{"compound": "monoclinic gold bismuth telluride (AuBiTe)", "space_group": "C2/c, monoclinic", "method": "DFT-HSE06", "mean atomic volume [Å³ per atom]": 29}
{"compound": "hexagonal lutetium telluride (LuTe)", "space_group": "P-6m2, hexagonal", "observed": "LuTe (Fm-3m): volume 26.48 Å³/atom (diffraction)", "method": "DFT-HSE06", "mean atomic volume [Å³ per atom]": 28}
{"compound": "MnPd2In", "space_group": "Fm-3m", "system": "+3% biaxial strain in the (001) plane, other dimensions held", "observed": "unstrained MnPd2In (cubic, Fm-3m): ordered moment 4.3 μB (for Mn, 4.2 K)", "method": "DFT (LDA)", "electronic density of states near the Fermi level (within about 0.2 eV) [states/eV per atom]": 0.511, "average vF [10⁵ m/s]": 6.484, "spin polarisation in the vicinity of the Fermi level [%]": -24.98, "largest local magnetic moment (spin contribution) [μB]": 3.709, "E_MCA (positive: easy axis, negative: easy plane) [meV/atom]": 0.017, "magnetocrystalline anisotropy energy density (positive for an easy axis) [MJ/m³]": 0.170}
{"compound": "trigonal sodium manganese fluoride (Na2MnF6)", "space_group": "P-31m, trigonal", "system": "spins alternating (0001) planes", "method": "GW (G₀W₀@r2SCAN)", "calculated band gap [eV]": 7.4}
{"compound": "tetragonal intermetallic TaMnGa", "space_group": "I4mm, tetragonal", "method": "WC", "calculated band gap [eV]": 0.0}
{"compound": "Fe4Ir", "space_group": "I4/m", "system": "-1.2% biaxial strain in the (100) plane", "method": "DFT-PBEsol", "electronic density of states near the Fermi level (within about 0.2 eV) [states/eV per atom]": 0.977, "spin polarisation in the vicinity of the Fermi level [%]": 1.25, "largest local magnetic moment (spin contribution) [μB]": 2.391, "direction-averaged in-plane stress σip (positive for tension) [GPa]": -3.892}
{"compound": "L12 Ir3Sc", "space_group": "Pm-3m, cubic", "system": "at 2 GPa", "method": "DFT (LDA)", "mean atomic volume [Å³ per atom]": 14}
{"compound": "trigonal copper scandium aluminum oxide (CuSc2AlO5)", "space_group": "P3m1, trigonal", "method": "rev-vdW-DF2", "ΔEf [eV per atom]": -2.7}
{"compound": "NaN3", "space_group": "C2/m", "observed": "NaN3 (R-3m): refractive index 1.38 (in the basal plane)", "method": "DFT-HSE06", "strong-absorption edge at α = 10 × 10⁴ cm⁻¹ [eV]": 6.025, "reflectance at 589 nm [%]": 7.584, "refractive index at a wavelength of 589 nm": 1.760, "589 nm extinction coefficient": 0.000, "refractive index at a wavelength of 193 nm": 3.406, "193 nm extinction coefficient": 0.820}
{"compound": "orthorhombic lead tin sulfide (Pb2SnS3)", "space_group": "Immm, orthorhombic", "system": "started as Immm", "method": "DFT (LDA)", "mean atomic volume [Å³ per atom]": 24}
{"compound": "trigonal intermetallic AuCo5Sn6", "space_group": "P-3m1, trigonal", "method": "DFT-r2SCAN", "mean atomic volume [Å³ per atom]": 18}
{"compound": "rhombohedral intermetallic La4Ag2PbGa", "space_group": "R-3m, rhombohedral", "method": "PET-OMat-S (machine-learned potential)", "Hill shear modulus [GPa]": 15.74, "VRH-averaged elastic modulus E [GPa]": 42.53, "elastic stiffness coefficient c11 [GPa]": 73.56, "elastic stiffness coefficient c12 [GPa]": 39.12, "elastic stiffness coefficient c13 [GPa]": 32.52, "elastic stiffness coefficient c33 [GPa]": 72.86}